We ran HSE06@PBE on MgZn2S3 in P3m1 and found that its theoretical energy band gap is 3.35 eV. When famatinite (Cu3SbS4) is calculated with r²SCAN+rVV10 (remark: doubtful), the density of states within about 0.2 eV of the Fermi energy is 0.134 states/eV per atom. When gallium aluminum nitride (Ga2AlN3) in P63mc (+2.25% [0001]/[11-20] shear strain) is calculated with PBEsol, the mean nearest-neighbour distance is 1.916 Å, the minimum first-shell coordination distance d_min of Al is 1.897 Å and the maximum first-shell bond length around aluminum is 1.917 Å. We ran HSE03 on a sheet of SnPtS3Se and found that its theoretical smallest direct gap is 2.246 eV. We ran PBEsol on intermetallic CuAl in P3m1 and found that its mean atomic volume is 13.5 Å^3/atom. In the lab, CuAl (C2/m) shows a volume of 14.03 Å³/atom (diffraction). When tin copper oxide (Sn2CuO3) in Cmm2 is calculated with r2SCAN, the density of states within about 0.4 eV of the Fermi energy is 0.238 states/eV per atom. We ran PBEsol on barium europium nickel phosphide (BaEuNi4P4) in C2/m ((100) in-plane biaxial strain of -1.2%) and found that its density of states within about 0.2 eV of the Fermi energy is 0.885 states/eV per atom, its spin polarization P close to the Fermi level is 16.71 %, its maximum local spin moment is 6.490 μ_B, its strain energy per atom is 1.313 meV/atom and its average in-plane stress (tensile positive) is -0.903 GPa. When scandium titanium oxide (Sc2Ti2O7) in C2/m ((010) in-plane biaxial strain of +1.5%) is calculated with r2SCAN (remark: doubtful), the hole eff. mass (directional harmonic avg.) is 1.577 m_0.